Task: estimate the DFT-HSE06 result for D019 Fe₃Ga (remark: doubtful; without LO-TO splitting).
Answer: top zone-centre optical mode 299 cm⁻¹

Task: estimate the DFT-PBEsol result for half-Heusler NbIrGe (+1.5% uniaxial strain along [111]).
Answer: E_strained − E_unstrained 2.899 meV/atom and uniaxial stress (tension positive) 3.685 GPa

Task: estimate the DFT-r2SCAN result for intermetallic ZrZnCu (P-6m2, No. 187).
Answer: out-of-plane (c-axis) ρλ product 5.504 10⁻¹⁶ Ω m²

Task: estimate the rVV10 result for rhombohedral Sb2Te3 (R-3m) (+1.2% shear strain between [11-20] and [0001]) (remark: without LO-TO splitting).
Answer: top zone-centre optical mode 155 cm⁻¹
In experiments on unstrained Sb2Te3 (rhombohedral, R-3m), the highest zone-centre phonon is 165 cm⁻¹ (Raman spectroscopy).

Task: estimate the DFT-PBEsol result for NbTiGe (P-62m) (remark: doubtful).
Answer: phonon-limited in-plane resistivity ρab at 300 K 103.1 μΩ-cm, phonon-limited resistivity along the c axis at 300 K 164.2 μΩ-cm, electron-phonon coupling strength λ 0.396 and mean free path le of conduction electrons at 300 K 2.552 nm

Task: estimate the DFT-PBEsol result for full-Heusler YPd₂Sn (at 10 GPa).
Answer: V/N 17.5 Å3/atom
In experiments on YPd2Sn (Fm-3m) at ambient pressure, the volume is 18.81 Å³/atom (diffraction).

Task: estimate the DFT-PBEsol result for Mg₂ZnO₃ (magnesium zinc oxide) (Immm, No. 71).
Answer: V/N 9.5 Å3/atom

Q: What does r2SCAN+rVV10 give for HfPtS3Te (P3m1)?
A: The density of states within about 0.2 eV of the Fermi energy is 0.174 states/eV per atom.

Q: What does HSEsol give for TiCu2Ge (P4/mmm) (remark: without LO-TO splitting)?
A: The top zone-centre optical mode is 329 cm⁻¹.

Q: What does DFT-r2SCAN give for LaB₂C₂ (P4/mbm, No. 127)?
A: The density of states within about 0.2 eV of the Fermi energy is 0.185 states/eV per atom.

Task: estimate the DFT-r2SCAN result for Sc2Ge2Te7 (C2/m).
Answer: calculated energy band gap 0.00 eV

Q: What does DFT-HSE06 give for intermetallic VMoPt₄ (Pmmm, No. 47)?
A: The V/N is 14.6 Å3/atom.